Computed values

Ac₂SnTe (space group I4₁/amd)
functional: Boltzmann equation in r2SCAN+rVV10
remark: without scattering by electrons; metallic, and in good metals electrons carry most of the heat; the lattice part leaves out scattering by electrons, so may be too high
ratio of maximum to minimum directional lattice thermal conductivity at room temperature from the Boltzmann transport equation with the r2SCAN functional: 1.47
minimum principal component of κph(300 K) from the BTE at the r²SCAN level: 8.38 W/(m K)
directionally averaged lattice thermal conductivity κL at room temperature from the r2SCAN phonon BTE: 11.01 W/(m K)

(111̄) BaW₂O₆ surface (space group C2/m)
functional: r2SCAN meta-GGA
surface energy γ: 0.50 J/m^2

Y₄ZrN₅ (space group I4/mmm)
functional: r2SCAN meta-GGA
volume: 14.0 Å3/atom

Mg2Ni2Ge (space group Immm)
functional: r2SCAN meta-GGA
rms Fermi velocity: 7.29 10⁵ m/s
Drude plasma frequency for E ∥ a: 8.02 eV
Drude plasma frequency for E ∥ b: 3.83 eV
c-axis plasma energy ħω_p: 3.25 eV

BeSnP₂ (space group I4̄2d), temperature: 300, bands: hse06, carriers: holes, doping: 19
functional: phonons at Γ and the response to a field (r2SCAN)
static dielectric constant εs (AMSET input): 11.8
effective polar phonon energy: 39 meV

(001) Ba₈Bi₄O₃ surface (space group I4/mmm)
functional: r2SCAN+rVV10
surface energy γ: 0.33 J/m^2

(110) Sr₃Nb₂O₇ surface (space group I4/mmm)
functional: r2SCAN meta-GGA
surface energy γ: 1.18 J/m^2

L21 MgNi₂Sn
functional: r2SCAN meta-GGA
volume: 14.2 Å3/atom
experiment: volume = 14.17 Å³/atom (diffraction)

SrV₃O₈ (space group C2/c)
functional: r2SCAN+U
shear modulus μ: 36 GPa
Young's modulus E: 92 GPa

Cd3Zr2O7 (space group Cmc21)
functional: HSE06 hybrid DFT
formation energy: -2.29 eV atom⁻¹

Cu₂GaAlO₄ (space group P3̄m1)
functional: DD-r2SCANH with spin-orbit coupling
offset of the lowest direct gap above the band gap computed with DD-r²SCANH: 1.02 eV

ZrTe (zirconium monotelluride) (space group P6̄m2)
functional: r2SCAN, from the Fermi surface
⟨ħω_p⟩: 1.04 eV